Calculated properties

Experiment gives InP (cubic, F-43m) an electron affinity of 4.38 eV.
Task: estimate the PBEsol result for the (10-10) surface of wurtzite InP (space group P63mc) (7.3 Å film).
Answer: E_vac − E_CBM 3.98 eV

Q: What does PBE give for a (010) slab of CoFe (approx. thickness: 10 Å, orientation: {110} (parent cubic basis), substitution: Mn for outermost Fe)?
A: The nearest-neighbor distance averaged over all atoms is 2.420 Å, the separation of the outermost nuclei along the surface normal is 8.406 Å and the nearest-neighbor distance between a substituted site and the rest of the film is 2.463 Å.

Task: estimate the LDA result for S replacing N (next to 2 Al and 2 Ga) in GaAl₂N₃ (space group P2, No. 3) (1 in every 12 substituted) (remark: doubtful: it includes the strain energy of another functional's geometry).
Answer: ΔE_sub 3.06 eV

Q: What does vdW-DF give for AlBN₂ (112̄0) (space group P3m1, No. 156) (d_slab = 5.7 Å)?
A: The E_vac − E_CBM is 2.82 eV.

Q: What does PBEsol give for MgCuAl₂ (001) (space group Cmcm, No. 63) (d_slab = 3.5 Å)?
A: The D(E) averaged from about 0.2 eV below to about 0.2 eV above EF is 0.807 states/eV per atom.

Task: estimate the PET-OMat-S (machine-learned potential) result for TiTaRu₂ (110) (space group P4/mmm, No. 123) (d_slab = 8.7 Å).
Answer: surface energy γ 2.23 J m⁻²

Q: What does PBEsol give for the (110) surface of TaNO (space group C2/m) (7.4 Å film)?
A: The ionization energy is 6.51 eV.

In experiments on VSe2 (P-3m1), the work function is 5 eV (film, 1 layer, 300 K, synchrotron photoemission).
Q: What does rev-vdW-DF2 give for a two-dimensional crystal of VSe₂ (space group P3̄m1, No. 164) (5-layer)?
A: The electron work function is 5.31 eV.